According to r2SCAN+D3(BJ), Ga2NbSbO8 in Cm (using the Al2NbSbO8 cell parameters) has an average high-frequency dielectric constant of 3.905 and a mean long-wavelength refractive index of 1.976.
According to r²SCAN, ordered Mg1.5Zn1.5As2 in P-42m has a CBM effective mass of 0.18 m_e.
At the PET-OMAD-S (machine-learned potential) level, ilmenite-type LiNbO3 ((0001) in-plane biaxial strain of -2.25%) shows an average volume per atom of 10.6 A^3/atom. Experiment gives unstrained LiNbO3 (R-3) a volume of 11.26 Å³/atom (diffraction).
At the PBEsol level, Ge2BiSb3Se8 in C222 shows an average volume per atom of 25.7 A^3/atom.
According to GFN1-xTB (tight binding), Al2GaP3 in Imm2 has an average volume per atom of 21.7 A^3/atom.
According to rev-vdW-DF2, PbSn3O4 in Cm (pressurized to 1 GPa) has an average volume per atom of 17.6 A^3/atom.
At the LDA level, cubic K3Bi in Fm-3m shows an average volume per atom of 36.3 A^3/atom. In experiments on K3Bi (P63/mmc), the volume is 45.17 Å³/atom (diffraction).
At the PBE level, α-PbO2-type MgH2 ((001) in-plane biaxial strain of +2%) shows a CBM effective mass of 0.43 m_e.